Calculated properties

Q: What does r2SCAN+rVV10 give for ScHCl [R-3m]?
A: The cell volume per atom is 15.3 Å³ per atom.

Q: What does r2SCAN+D4 give for LiP [P3₂21, No. 154]?
A: The cell volume per atom is 16.0 Å³ per atom.
In experiments on LiP (P21/c), the volume is 15.58 Å³/atom (diffraction).

Q: What does r²SCAN give for Na₃BO₃ [Pnma, No. 62]?
A: The cell volume per atom is 11.8 Å³ per atom.
When Na3BO3 (P21/c) is measured, the volume is 12.18 Å³/atom (diffraction).

Q: What does r2SCAN+rVV10 give for ordered Ge₀.₈₇₅Si₀.₁₂₅ [P4̄3m, No. 215]?
A: The cell volume per atom is 22.2 Å³ per atom.

Task: estimate the r²SCAN result for CdSnP2Se6 [P21].
Answer: cell volume per atom 27.2 Å³ per atom

Q: What does r²SCAN give for VBe [P4/mmm, No. 123]?
A: The cell volume per atom is 10.8 Å³ per atom.

Q: What does r2SCAN+rVV10 give for RbB₂F₇ [P2₁, No. 4]?
A: The cell volume per atom is 13.9 Å³ per atom.

Q: What does r²SCAN give for YNi2GeP [I4mm]?
A: The cell volume per atom is 14.9 Å³ per atom.

Task: estimate the r²SCAN result for ThHg₂ [P6/mmm, No. 191].
Answer: cell volume per atom 25.1 Å³ per atom
Experiment gives ThHg2 (P63/mmc) a volume of 24.96 Å³/atom (diffraction).

Task: estimate the r2SCAN+rVV10 result for LiSbSCl₂ [Cmcm, No. 63].
Answer: cell volume per atom 21.7 Å³ per atom

Q: What does r²SCAN give for trigonal Rb₂GeF₆?
A: The cell volume per atom is 15.6 Å³ per atom.
Experimentally, it has a volume of 15.61 Å³/atom (diffraction).

Task: estimate the r²SCAN result for NaTc₃O₉ [P3̄m1, No. 164].
Answer: cell volume per atom 12.3 Å³ per atom

Q: What does r²SCAN give for ZrGa [I4₁/amd, No. 141]?
A: The cell volume per atom is 19.2 Å³ per atom.
As measured, it has a volume of 19.20 Å³/atom (diffraction).

Task: estimate the r2SCAN+rVV10 result for Cs₃BSb₂ [P2₁/c, No. 14].
Answer: cell volume per atom 46.9 Å³ per atom

Q: What does r2SCAN+rVV10 give for Cd₂P₂Se₆ [R3̄, No. 148]?
A: The cell volume per atom is 24.8 Å³ per atom.

Task: estimate the r²SCAN result for Ti₆AuBi [Pm3̄, No. 200].
Answer: cell volume per atom 17.4 Å³ per atom